Crystal & Space group & System & Theory & Lattice thermal conductivity along c at 300 K by the Boltzmann equation in r2SCAN [W/(m K)] & expt. \\
\hline
HfGeO$_{4}$ & No. 65 & temperature: 300 & DFT (r2SCAN) & 25.13 & - \\
CuHg$_{2}$CdGaTe$_{5}$ & No. 20 & temperature: 300 & r2SCAN+rVV10 & 0.91 & - \\
rutile SnO2 & P42/mnm & temperature: 300 & DFT (r2SCAN) & 59.84 & thermal conductivity 98 W/(m K) (along c, 300 K) \\
Cs$_{4}$Hg$_{3}$Zn$_{3}$Ge$_{2}$Se$_{12}$ & No. 15 & temperature: 300 & DFT (r2SCAN) & 0.25 & - \\